cubic Cu3AsS4 [P-43m, No. 215]
functional: LDA
volume: 17.5 Å³ per atom
experimental value: Cu3AsS4 (Pmn21): volume 18.46 Å³/atom (diffraction)

Sc3HfZr2Ni6 [C2/m], -1% biaxial strain in the (001) plane
functional: optB88-vdW
density of states within about 0.4 eV of the Fermi level: 0.885 states/eV per atom